Calculated properties

We ran HSE on LaPt2GaGe [I4mm] and found that its N(E) within ~0.2 eV of EF is 0.530 states/eV per atom.

When orthorhombic NiPt2Y2 [Immm] is calculated with r2SCAN+rVV10 (remark: doubtful: the average over energy may be far from the value at the Fermi level itself, and can even change the other way), the N(E) within ~0.2 eV of EF is 0.871 states/eV per atom.

We ran HSE12+SOC on B2 AuMg [Pm-3m] (+2.25% biaxial strain in the (001) plane, other dimensions held) and found that its N(E) within ~0.2 eV of EF is 0.246 states/eV per atom, its mean carrier speed at the Fermi energy is 15.36 10⁵ m/s, its strain energy is 9.830 meV atom⁻¹ and its avg. in-plane stress (+ = tension) is 3.963 GPa.

We ran LDA (VWN) on HfZrTa2Ge2 [I4mm] and found that its N(E) within ~0.2 eV of EF is 0.478 states/eV per atom.

We ran r²SCAN on tetragonal IrRuHfSi2 [I-4m2] and found that its N(E) within ~0.2 eV of EF is 0.348 states/eV per atom, its GH is 101.3 GPa, its E_VRH is 263.6 GPa, its C11 is 348.1 GPa, its C12 is 167.3 GPa and its C13 is 142.5 GPa.

We ran OFR2 on monoclinic TaZr2C2 [C2/c] (on the lattice of Ti2TaC2) and found that its N(E) within ~0.2 eV of EF is 0.418 states/eV per atom.

When orthorhombic CuRu2W [Cmcm] is calculated with LDA, the N(E) within ~0.2 eV of EF is 0.759 states/eV per atom.

We ran optPBE-vdW on tetragonal La2Mg3Ca [P4/mmm] and found that its N(E) within ~0.2 eV of EF is 0.946 states/eV per atom, its Drude plasma energy ħω_p averaged over directions is 2.625 eV, its in-plane Drude plasma frequency is 2.614 eV, its c-axis unscreened plasma energy is 2.647 eV, its bulk resistivity × MFP, directional mean is 23.83 10⁻¹⁶ Ω m² and its in-plane ρ0 × λ (⊥ c) is 23.57 10⁻¹⁶ Ω m².

We ran GGA-PBEsol on tetragonal AgTi3 [P4/mmm] and found that its N(E) within ~0.2 eV of EF is 1.028 states/eV per atom and its mean carrier speed at the Fermi energy is 1.994 10⁵ m/s.

We ran OFR2 on tetragonal AlMoTi4 [P4/mmm] and found that its N(E) within ~0.2 eV of EF is 1.238 states/eV per atom.

When Fe3Ga [Immm] (+2% uniaxial strain along [010], other dimensions held) is calculated with HSE, the N(E) within ~0.2 eV of EF is 0.354 states/eV per atom, the DOS spin polarization near EF is -37.01 %, the max. atomic spin moment ms is 3.152 μ_B, the strain energy is 4.096 meV atom⁻¹ and the uniaxial normal stress (compression negative) is 4.838 GPa. Experiment gives unstrained Fe3Ga (Fm-3m) an ordered moment of 2.18 μB (for Fe, 298 K, site D).

When trigonal ZnSrLiF6 [P312] (-0.75% biaxial strain in the (0001) plane) is calculated with WC, the N(E) within ~0.2 eV of EF is 1.050 states/eV per atom, the strain energy is 0.413 meV atom⁻¹ and the avg. in-plane stress (+ = tension) is -0.594 GPa.

We ran GGA-PBEsol on trigonal Nb3TaC2As2 [P3m1] and found that its N(E) within ~0.2 eV of EF is 0.357 states/eV per atom, its GH is 132.3 GPa, its E_VRH is 332.0 GPa, its C11 is 360.1 GPa, its C12 is 119.1 GPa and its C13 is 179.3 GPa.

When tetragonal CoRuBaAs2 [I-4m2] is calculated with GGA-PBEsol, the N(E) within ~0.2 eV of EF is 0.497 states/eV per atom, the GH is 48.11 GPa, the E_VRH is 122.0 GPa, the C11 is 170.9 GPa, the C12 is 61.40 GPa and the C13 is 59.47 GPa.

We ran HSE on orthorhombic Al3Ru4Ge [Pmmm] and found that its N(E) within ~0.2 eV of EF is 0.488 states/eV per atom, its GH is 126.2 GPa, its E_VRH is 320.9 GPa, its Poisson's ratio νH in the Hill approximation is 0.272, its speed of sound (longitudinal, polycrystalline) is 6.758 km/s and its speed of sound (shear waves, polycrystal) is 3.783 km/s.

When trigonal Ni2LuMgP2 [P-3m1] (on the lattice of MgLaNi2P2) is calculated with optB88-vdW, the N(E) within ~0.2 eV of EF is 0.625 states/eV per atom.

We ran HSE on cubic GaSc3O [Pm-3m] and found that its N(E) within ~0.2 eV of EF is 0.480 states/eV per atom.

When monoclinic In3AuSr2 [Cm] is calculated with r2SCAN+SOC, the N(E) within ~0.2 eV of EF is 0.452 states/eV per atom.

When TiTaNiAu [P4mm] is calculated with HSE, the N(E) within ~0.2 eV of EF is 0.360 states/eV per atom and the mean carrier speed at the Fermi energy is 5.670 10⁵ m/s.

When cubic Cr2Ta [Fd-3m] is calculated with optB88-vdW, the N(E) within ~0.2 eV of EF is 1.063 states/eV per atom.

When hexagonal close-packed nickel (+3% shear strain between [1-100] and [11-20]) is calculated with LDA, the N(E) within ~0.2 eV of EF is 1.978 states/eV per atom, the mean carrier speed at the Fermi energy is 2.003 10⁵ m/s, the DOS spin polarization near EF is -82.05 % and the max. atomic spin moment ms is 0.639 μ_B. In the lab, unstrained Ni (Fm-3m) shows an ordered moment of 0.6 μB (for Ni, reduced to saturation at 0 K).

When orthorhombic Sn2Si2CGe3 [Amm2] (at 6 GPa) is calculated with LDA, the N(E) within ~0.2 eV of EF is 0.140 states/eV per atom.

When tetragonal Ga2WTi5 [I4/mmm] is calculated with HSE (remark: doubtful: the average over energy may be far from the value at the Fermi level itself, and can even change the other way), the N(E) within ~0.2 eV of EF is 0.573 states/eV per atom.

We ran WC on hexagonal Al3CoIr2Ti3 [P-62m] and found that its N(E) within ~0.2 eV of EF is 0.512 states/eV per atom, its DOS spin polarization near EF is 16.75 % and its max. atomic spin moment ms is 0.399 μ_B.